Computed values

wurtzite zinc telluride in P6$_{3}$mc, #186
functional: DFT-HSE06
V/N: 29.0 A^3/atom
experiment: volume 27.59 Å³/atom (diffraction)

tetragonal ScZr$_{2}$MgN in P4/mmm, #123, +1.6% biaxial strain parallel to (001)
functional: PET-OMat-S (machine-learned potential)
V/N: 18.8 A^3/atom

trigonal BaPbWO$_{6}$ in P312, #149
functional: DFT-PBEsol
V/N: 16.3 A^3/atom

orthorhombic ordered Ta$_{1.5}$Nb$_{2.5}$Au in Amm2, #38, under 8 GPa
functional: PET-MAD-S 1.6 (machine-learned potential)
V/N: 17.0 A^3/atom

tetragonal SrRu$_{2}$GeP in I4mm, #107
functional: HISS+SOC
V/N: 18.1 A^3/atom

spinel magnesium gallium oxide
functional: MACE-MPA-0+D3(BJ) (machine-learned potential)
V/N: 10.5 A^3/atom

Hf4S7Te in Pm
functional: vdW-DF3-opt1
V/N: 22.9 A^3/atom

orthorhombic Pb$_{4}$SnS$_{3}$Se$_{2}$ in Imm2, #44, -1% biaxial strain parallel to (100)
functional: DFT (LDA)
V/N: 25.4 A^3/atom

tetragonal MgAgCu$_{2}$ in I4/mmm, #139
functional: DFT (LDA)
V/N: 13.7 A^3/atom

rhombohedral In$_{3}$Al$_{2}$P$_{2}$As$_{3}$ in R3m, #160
functional: DFT-HSE06
V/N: 25.1 A^3/atom

tetragonal TlInCd$_{2}$F$_{4}$Cl$_{2}$ in I4mm, #107
functional: rVV10
V/N: 21.7 A^3/atom

trigonal Sn$_{4}$Ge$_{7}$Si in P3m1, #156, -1% biaxial strain parallel to (0001)
functional: DFT-r2SCAN
V/N: 26.1 A^3/atom

monoclinic tristrontium diphosphide (Sr$_{3}$P$_{2}$) in C2/m, #12
functional: optPBE-vdW
V/N: 32.8 A^3/atom

Au2CdSiTe4 in I-42m
functional: DFT-HSE06
V/N: 30.9 A^3/atom

tetragonal AgCo$_{2}$Al$_{3}$ in P4/mmm, #123
functional: PET-OMat-S (machine-learned potential)
V/N: 13.3 A^3/atom

tetragonal CoPt$_{8}$ in I4/mmm, #139, under 5 GPa
functional: HSEsol
V/N: 14.3 A^3/atom

monoclinic Cs$_{2}$Al$_{2}$P$_{2}$S in C2/m, #12
functional: DFT-HSE06
V/N: 28.1 A^3/atom

rhombohedral Mg$_{3}$HgS$_{2}$Se$_{2}$ in R3m, #160
functional: DFT-r2SCAN
V/N: 25.3 A^3/atom

orthorhombic MgRhZn in Amm2, #38, +1% biaxial strain parallel to (100)
functional: DFT-PBEsol
V/N: 14.6 A^3/atom

tetragonal BaAuCd$_{3}$ in I4mm, #107
functional: PET-OMat-S (machine-learned potential)
V/N: 28.0 A^3/atom

monoclinic Hg$_{3}$SeTe$_{2}$ in C2, #5
functional: DFT-PBEsol
V/N: 28.5 A^3/atom

CaMgPH in R-3m, +2% biaxial strain in the (11-20) plane
functional: DFT-HSE06
V/N: 19.1 A^3/atom

hexagonal Hf$_{2}$GaB$_{6}$ in P6/mmm, #191
functional: LDA+SOC
V/N: 9.4 A^3/atom

rhombohedral In$_{3}$Al$_{2}$P$_{3}$As$_{2}$ in R3m, #160, under 3 GPa
functional: PBE0
V/N: 23.6 A^3/atom